Simulation summary

* monoclinic ordered La2PtPdAs1.5P0.5 (space group C2, no. 5), +2% biaxial strain in the (001) plane, other dimensions held: r2SCAN (remark: doubtful) energy difference ΔE with respect to the unstrained lattice 15.16 meV atom⁻¹
* orthorhombic copper germanium sulfide (space group Imm2, no. 44), +1.5% biaxial strain in the (001) plane: r2SCAN near-Fermi-level density of states (DOS, window half-width ≈ 0.2 eV) 0.075 states/eV per atom
* triclinic indium tantalate (space group P1, no. 1): PBEsol computed VBM–CBM gap 2.97 eV
* CaS2C2O6H6 (space group R-3): HSE06+BSE lowest direct exciton binding energy 1.535 eV, lowest optically allowed excitonic transition energy 5.821 eV, real part of the complex refractive index at 589 nm with excitonic effects 1.556
* tetragonal C24H20Si (space group P-42_1c, no. 114), -1% biaxial strain in the (110) plane: HSE06+D3 a 11.39 Å, c lattice constant 6.708 Å, mass density 1.285 g cm⁻³, mean nearest-neighbor separation 1.129 Å, shortest H nearest-neighbour distance 1.082 Å, maximum first-shell H–neighbour separation r_max 1.085 Å [measured: unstrained C24H20Si (P-421c): a = 11.448, c = 7.064 Å (293 K, diffraction)]
* CuC2N3 (space group Cmcm), +3.6% shear strain between [001] and [100]: r2SCAN computed VBM–CBM gap 2.32 eV
* trigonal KRuAlH6 (space group P312, no. 149): HSE06 me* 0.87 m₀
* Co2NiCu (space group P21/m), -1.5% uniaxial strain along [100]: PBEsol maximum first-shell Co–neighbour separation r_max 2.498 Å, average lateral strain 0.485 %
* orthorhombic Cu5RuAl6 (space group Cmmm, no. 65): r2SCAN computed VBM–CBM gap 0.00 eV
* 4H-germanium, +3% shear strain between [11-20] and [1-100]: r2SCANh threshold energy for strong absorption (10 per micrometer) 2.139 eV, optical extinction coefficient at a wavelength of 589 nm 0.431, refractive index n (λ = 193 nm) 1.288, optical extinction coefficient at a wavelength of 193 nm 2.962 [measured: unstrained Ge (Fd-3m): refractive index = 4 (rounded)]
* lithium niobite (LiNbO2), +3% uniaxial strain along [1-100], other dimensions held: HSE06 computed Eg^dir 2.171 eV, harmonic mean of the directional hole effective masses 0.610 m₀, energy difference ΔE with respect to the unstrained lattice 10.84 meV atom⁻¹, σ (uniaxial, tension positive) 12.66 GPa
* orthorhombic Sc2Ni2Zn (space group Immm, no. 71): PET-OMat-S (machine-learned potential) (remark: without LO-TO splitting) maximum zone-center phonon frequency (no LO-TO splitting) 268 1/cm
* Cs6BiSbSe6 (space group R3m), on the lattice of Cs6BiSbTe6: HSE06 threshold energy for strong absorption (10 per micrometer) 3.110 eV, 589 nm reflectivity 13.42 %, refractive index n (λ = 589 nm) 2.156, optical extinction coefficient at a wavelength of 589 nm 0.000, refractive index n (λ = 193 nm) 1.650, optical extinction coefficient at a wavelength of 193 nm 1.132
* orthorhombic Hf3Ni4Ge4 (space group Immm, no. 71): PBEsol near-Fermi-level density of states (DOS, window half-width ≈ 0.4 eV) 0.399 states/eV per atom
* orthorhombic ordered Ta0.5Nb0.5N (space group Imm2, no. 44): PET-MAD-S 1.6 (machine-learned potential) (remark: without LO-TO splitting) maximum zone-center phonon frequency (no LO-TO splitting) 571 1/cm
* tetragonal CuLi8 (space group I4/mmm, no. 139): PET-OMat-S (machine-learned potential) (remark: without LO-TO splitting) maximum zone-center phonon frequency (no LO-TO splitting) 369 1/cm
* Y4Ir3Au (space group P4/mmm), +2% uniaxial strain along [100]: r2SCAN c lattice constant 14.21 Å, mass density 11.27 g cm⁻³, mean nearest-neighbor separation 2.972 Å, shortest Y nearest-neighbour distance 2.942 Å, maximum first-shell Y–neighbour separation r_max 3.465 Å, average lateral strain -0.828 %
* monoclinic ordered Mg0.5Zn0.25Hg0.25Se (space group Cm, no. 8), +2% uniaxial strain along [100]: BEEF-vdW energy difference ΔE with respect to the unstrained lattice 1.959 meV atom⁻¹, σ (uniaxial, tension positive) 1.164 GPa
* hexagonal BaZn2Si (space group P6_3/mmc, no. 194): r2SCAN mean atomic volume 23.5 Å3/atom
* monoclinic ordered Sc3As2Te0.5S0.5 (space group C2/m, no. 12), -2% uniaxial strain along [001]: r2SCAN maximum first-shell As–neighbour separation r_max 2.744 Å, average lateral strain 0.506 %
* rhombohedral W2CoAl3 (space group R-3m, no. 166): r2SCAN mean atomic volume 13.5 Å3/atom
* cubic DyAgCu4 (space group F-43m, no. 216), -1% biaxial strain in the (111) plane: HSE06 computed VBM–CBM gap 0.00 eV
* trigonal ZrNb2Si2C5 (space group P3m1, no. 156): vdW-DF2 mean atomic volume 13.9 Å3/atom
* rhombohedral Ni3PtCu3 (space group R3m, no. 160): SevenNet-l3i5 (machine-learned potential) formation energy 0.05 eV/atom